DFT results

chalcopyrite AgInTe2
functional: r2SCAN+D3(BJ)
Hill shear modulus: 13.91 GPa
Young's modulus (Voigt–Reuss–Hill average): 37.76 GPa
c11: 55.26 GPa
c12: 38.21 GPa
c13: 38.75 GPa

α-quartz-type AlPO4, -1.6% biaxial strain in the (11-20) plane
functional: r2SCAN
remark: doubtful
avg. NN distance rNN: 1.559 Å
strain along the (11-20) plane normal: 0.665 %

CdSnO3 (Cm, monoclinic)
functional: PBE
ΔEf: -1.38 eV atom⁻¹

Al2AsSb (P-4m2, tetragonal)
functional: PBEsol
average electron effective mass: 0.13 m_0

Cu5Co3 (P-6m2, hexagonal), at 8 GPa
functional: MEAM (force field)
volume: 12.3 A^3/atom

Sn7Ge3C2 (P3m1, trigonal)
functional: PBE
volume: 28.7 A^3/atom

Li2LuCl5 (I4/m), -1.5% uniaxial strain along [110]
functional: HSE06@PBE
theoretical minimum direct band gap: 6.439 eV

MoGeSi (I4mm, tetragonal), -1% biaxial strain in the (001) plane
functional: PBEsol
lattice parameter a: 3.213 Å
c lattice constant: 8.049 Å
density: 7.859 g/cm^3
avg. NN distance rNN: 2.612 Å
shortest Si nearest-neighbour distance: 2.604 Å
distance from silicon to the furthest atom in its first coordination sphere: 2.752 Å

TaCrN2 (P4/mmm, tetragonal), +4.5% biaxial strain in the (001) plane, other dimensions held
functional: optB86b-vdW
DOS within ~0.2 eV of EF: 0.467 states/eV per atom
mean Fermi velocity ⟨vF⟩: 5.951 10⁵ m/s
DOS spin polarization near EF: 14.23 %
largest local magnetic moment (spin contribution): 2.821 μB
elastic strain energy: 73.23 meV/atom
average in-plane stress (σxx + σyy)/2 (tensile > 0): 22.70 GPa

MgCoO2 (R-3m, rhombohedral)
functional: MACE-MPA-0 (machine-learned potential)
remark: without LO-TO splitting
highest phonon wavenumber at q = 0 (without LO–TO splitting): 524 1/cm

CV2 (P-3m1, trigonal), +0.75% biaxial strain in the (0001) plane
functional: r2SCAN
theoretical band gap Eg: 0.00 eV
experimental value: unstrained VC0.5 (alloy, orthorhombic, Pbcn): band gap = 0 eV (a metal, no gap)

Mn2HgGe (Pmmm, orthorhombic)
functional: PET-OMat-S (machine-learned potential)
volume: 15.8 A^3/atom

Hf2NbSiO8 (P-4m2, tetragonal), at 1.5 GPa
functional: MACE-MPA-0 (machine-learned potential)
volume: 10.7 A^3/atom

PdPtPI (P3m1, trigonal)
functional: r2SCAN
volume: 20.1 A^3/atom

TaWMoS6 (P3m1), +1.5% biaxial strain in the (0001) plane, other dimensions held
functional: LDA
DOS within ~0.2 eV of EF: 0.275 states/eV per atom

MgSO4 (Cmcm, orthorhombic), -1.5% biaxial strain in the (001) plane, other dimensions held
functional: HSE06@PBE
theoretical band gap Eg: 8.10 eV

FeNbSe4 (P-6m2), +1.2% biaxial strain in the (0001) plane
functional: r2SCAN
DOS within ~0.2 eV of EF: 0.630 states/eV per atom
DOS spin polarization near EF: 5.63 %
largest local magnetic moment (spin contribution): 2.578 μB

NdAlSi (I4_1md, tetragonal), +1.5% biaxial strain in the (001) plane
functional: PBE
total magnetic moment per atom: 1.14 Bohr magnetons per atom
experimental value: unstrained NdAlSi (noncentrosymmetric tetragonal I4_1md, I41md): saturation moment per atom = 0.9667 μB (single crystal, in a saturating field, 2 K, magnetometry)

HgCd3S2Se2 (P3m1)
functional: PBE+D4
volume: 27.4 A^3/atom

Sr2ScTaO6 (P4/mmm, tetragonal), +5.4% shear strain between [110] and [001]
functional: PBE
theoretical minimum direct band gap: 1.618 eV

MgZn3O4 (Pmm2)
functional: HSE06@PBE
theoretical minimum direct band gap: 3.016 eV
experimental value: MgZn3O4 (alloy, P63mc): band gap = 3.83 eV (film, optical absorption)

trigonal Te (P3221), -0.8% uniaxial strain along [11-20]
functional: PBEsol+D3
remark: without LO-TO splitting
highest phonon wavenumber at q = 0 (without LO–TO splitting): 130 1/cm
experimental value: unstrained Te (crystalline tellurium (helical chains), P3121): highest zone-centre phonon = 144 cm⁻¹ (Raman spectroscopy)

Zn3Pb5O8 (P4mm, tetragonal), on the lattice of Zn3Sn5O8
functional: HSE06
theoretical minimum direct band gap: 1.814 eV

TaCo2Al (P4/mmm)
functional: AM05
lowest optical phonon frequency at Γ (imaginary shown as negative): 144.3 1/cm

Si2GeC (P-4m2)
functional: PBEsol
volume: 15.0 A^3/atom

tetragonal PbTiO3 (P4mm, tetragonal), -1% biaxial strain in the (110) plane
functional: optB88-vdW
theoretical band gap Eg: 1.72 eV

GaBO2S (Ima2, orthorhombic), +2.4% shear strain between [010] and [001]
functional: PBE
elastic strain energy: 0.509 meV/atom
tangential stress: 0.495 GPa

SnCdSSe (R3m, rhombohedral), on the lattice of SnGeSSe
functional: r2SCAN
avg. NN distance rNN: 2.727 Å
average distance from the Cd site to its 6 nearest neighbors: 2.847 Å

FeCo3 (Pmm2, orthorhombic), -1% biaxial strain in the (001) plane
functional: PBEsol
DOS within ~0.2 eV of EF: 1.177 states/eV per atom
mean Fermi velocity ⟨vF⟩: 2.162 10⁵ m/s
DOS spin polarization near EF: -33.20 %
largest local magnetic moment (spin contribution): 2.269 μB
elastic strain energy: 2.572 meV/atom
average in-plane stress (σxx + σyy)/2 (tensile > 0): -3.519 GPa

ZrSiO4 (Cmmm, orthorhombic)
functional: PBEsol
theoretical minimum direct band gap: 1.390 eV

rutile HfO2 (P42/mnm)
functional: PBEsol
volume: 12.4 A^3/atom
experimental value: HfO2 (P21/c): volume = 11.53 Å³/atom (diffraction)

CoPdSi2 (P2_1, monoclinic), +1.5% uniaxial strain along [010]
functional: PET-OMat-S (machine-learned potential)
volume: 12.6 A^3/atom